At the GGA-PBEsol level, tetragonal tungsten(VI) oxide (space group P4/nmm) shows a computed band gap Eg of 0.52 eV. Experimentally, WO3 (P21/c) has a band gap of 2.7 eV (indirect).
At the r²SCAN level, TiPtS4 (space group P2/m) shows a computed band gap Eg of 0.45 eV.
According to HSEsol, YSc2N3 (space group Immm) has a computed band gap Eg of 0.83 eV.
According to LDA, K2LiVS4 (space group Fddd) ((001) biaxial strain, ε = +1%) has a computed band gap Eg of 1.37 eV.
At the GW (G0W0 from PBE) level, cubic strontium stannate shows a computed band gap Eg of 3.03 eV. In the lab, SrSnO3 (Pnma) shows an optical gap of 4.1 eV (roughly, an indirect gap, at an unstated temperature).
At the LAK level, a sheet of hafnia (HfO2) shows a computed band gap Eg of 5.58 eV.
At the HSE06@PBE level, KLiO8I2 (space group R-3m) (at a pressure of 2.5 GPa) shows a computed band gap Eg of 4.03 eV.
According to HSE06@PBE, PbMgBr2I2 (space group Pmm2) has a computed band gap Eg of 2.86 eV.
According to HSE06@PBE, Ge2SiN4 (space group I-42d) ((001) biaxial strain, ε = -1.2%) has a computed band gap Eg of 4.11 eV.
According to LDA, Zr3Si3N8 (space group R3) (-1% [0001] uniaxial strain) has a computed band gap Eg of 2.34 eV.
According to GGA-PBEsol, Al3Ga3As4Sb2 (space group Cm) has a computed band gap Eg of 0.40 eV.
At the r²SCAN level, potassium hexabromoselenate (K2SeBr6) (space group Fm-3m) shows a computed band gap Eg of 1.87 eV.
At the GLLB-SC level, Ba2CaAs2 (space group Cmc21) ((001) biaxial strain, ε = +2.4%) shows a computed band gap Eg of 2.31 eV.
At the GGA-PBE level, ZrFe6Si6 (space group Cmmm) (uniaxial ε_[1-100] = +2.25%, ε⊥ = 0) (remark: doubtful) shows a computed band gap Eg of 0.00 eV.
According to HSE06@PBE, theta-aluminum oxide (space group C2/m) has a computed band gap Eg of 6.29 eV. When it is measured, the band gap is 7.4 eV (θ).
According to r²SCAN, RuTa2NbO8 (space group Cmmm) (in the RuIr2NbO8 lattice) has a computed band gap Eg of 0.00 eV.
At the WC level, Au9InSn2 (space group P2) (+1.2% biaxial strain in the (001) plane) shows a computed band gap Eg of 0.00 eV.
At the LDA level, scandium arsenide (ScAs) (space group Fm-3m) (at a pressure of 16 GPa) shows a computed band gap Eg of 0.00 eV.
According to GGA-PBEsol, ordered Mg0.25Zn0.75O (space group Cm) (-1% [001] uniaxial strain) has a computed band gap Eg of 1.23 eV. In experiments on Mg0.25Zn0.75O (alloy, P63mc), the band gap is 3.83 eV (film, optical absorption).
According to rVV10, V3S4Se2 (space group P-3m1) has a computed band gap Eg of 0.00 eV.
At the HSE06@PBE level, Hf2SnO6 (space group P-3m1) shows a computed band gap Eg of 4.16 eV.
According to BLYP, ordered Hf0.25Zr0.75 (space group P63/mmc) (ε_biax = +1.6% in the (0001) plane, all other strains zero) has a computed band gap Eg of 0.00 eV.
At the GGA-PBEsol level, Al8C3Si3 (space group Cm) ((001) biaxial strain, ε = +2%) shows a computed band gap Eg of 0.00 eV.
According to HSEsol, ZrTiO4 (space group I-4m2) (-1.5% uniaxial strain along [001]) has a computed band gap Eg of 3.52 eV. As measured, unstrained ZrTiO4 (alloy, Pbcn) has a band gap of 3.65 eV (diffuse reflectance at room temperature).
According to LAK, ScB5N6 (space group P-6m2) (in the AlB5N6 lattice) has a computed band gap Eg of 0.00 eV.
According to r²SCAN, TiMoGe2 (space group P-6m2) (+2.4% biaxial strain in the (0001) plane, other dimensions held) has a computed band gap Eg of 0.00 eV.
According to HSE06@PBE, ordered Sn0.1Si0.4Ge0.5 (space group I-4) (-0.5% [001] uniaxial strain) has a computed band gap Eg of 1.02 eV.
At the mBJ level, LiAgS2 (space group Pnnm) shows a computed band gap Eg of 0.62 eV.
According to GGA-PBE, ordered AlP0.5As0.5 (space group P3m1) (sheared by +3.6% between the [0001] and [1-100] axes) has a computed band gap Eg of 1.68 eV.
At the PBE0 level, ordered Ge0.9375Si0.0625 (space group Pm) (at a pressure of 3 GPa) shows a computed band gap Eg of 1.45 eV.
According to PBE+D3(BJ), AlBNSb (space group P-6m2) (remark: doubtful: the gap is so narrow that the bands may be crossed or inverted) has a computed band gap Eg of 0.02 eV.
At the GW (G0W0 from PBEsol) level, antifluorite potassium selenide shows a computed band gap Eg of 3.60 eV.